Computed values

Q: What does DFT-r2SCAN give for Mg5STe2Se2 in Cm?
A: The volume is 28 Å³ per atom.

Q: What does HSE06+D3 give for zirconium tin selenide (ZrSn2Se6) in R-3?
A: The volume is 27 Å³ per atom.

Task: estimate the PET-OMAD-S (machine-learned potential) result for RbLiBr2 in Immm.
Answer: volume 31 Å³ per atom
Measurements on RbLiBr2 (Cmcm) find a volume of 31.56 Å³/atom (diffraction).

Q: What does SevenNet-l3i5 (machine-learned potential) give for Y4Mn3Re3Ni2Si8 in I-42m?
A: The volume is 16 Å³ per atom.

Q: What does DFT-PBEsol give for calcium scandium selenide (CaScSe2) in P4/mmm?
A: The volume is 22 Å³ per atom.

Q: What does r2SCAN+SOC give for WIr2In intermetallic in P4/mmm?
A: The volume is 16 Å³ per atom.

Task: estimate the DFT-r2SCAN result for thallium tantalum selenide (TlTaSe3) in Pnma.
Answer: volume 27 Å³ per atom

Task: estimate the r2SCAN+D3(BJ) result for 4H-PbI2.
Answer: volume 43 Å³ per atom
As measured, it has a volume of 41.84 Å³/atom (diffraction).

Q: What does DFT (LDA) give for YTeBr in Pmmn?
A: The volume is 32 Å³ per atom.

Task: estimate the MACE-MPA-0 (machine-learned potential) result for Ca4In2O in I41/amd.
Answer: volume 25 Å³ per atom

Q: What does DFT-r2SCAN give for Ca2Y4HfTiP8 in C2/m?
A: The volume is 21 Å³ per atom.

Task: estimate the DFT-r2SCAN result for titanium aluminum gallium carbide (Ti6AlGaC) in F-43m.
Answer: volume 15 Å³ per atom